Calculated properties

[PET-OMat-S (machine-learned potential)] cubic TaBiBa2O6 in Fm-3m, cubic, uniaxial strain ∥ [001]: -1%: average volume per atom = 16.3 Å^3/atom
[r2SCAN] β-GaN: average volume per atom = 11.4 Å^3/atom [measured: GaN (P63mc): volume = 11.52 Å³/atom (diffraction)]
[PET-OMAD-S+D3(BJ) (machine-learned potential)] trigonal ordered In0.75Ga0.25Se in P3m1, trigonal, ε_biax = +2% in the (0001) plane: average volume per atom = 27.0 Å^3/atom
[PET-OMat-S (machine-learned potential)] orthorhombic HgLiPO4 in Pnma, orthorhombic: average volume per atom = 12.6 Å^3/atom [measured: HgLiPO4 (P-421m): volume = 12.14 Å³/atom (293 K, diffraction)]
[PBEsol] rhombohedral intermetallic LaIr3 in R-3m, rhombohedral, ε_biax = -0.8% in the (0001) plane: average volume per atom = 17.9 Å^3/atom
[PET-OMat-S (machine-learned potential)] Föppl-structure LiO, uniaxial strain ∥ [11-20]: +0.8%: average volume per atom = 8.3 Å^3/atom [measured: unstrained LiO (P63/mmc): volume = 8.47 Å³/atom (diffraction)]
[AM05] MnNiAgGe in F-43m: average volume per atom = 13.8 Å^3/atom
[bond-order (force field)] trigonal ordered CdSe0.5Te0.5 in P3m1, trigonal, ε_biax = +3% in the (0001) plane: average volume per atom = 31.8 Å^3/atom